Simulation summary

| crystal | symmetry | case | theory | mean atomic volume [Å3/atom] | observed |
|---|---|---|---|---|---|
| NaZnF3 | Cmcm | at 16 GPa | PW91 | 10.1 | NaZnF3 (Pnma) at ambient pressure: volume 11.72 Å³/atom (293 K, diffraction) |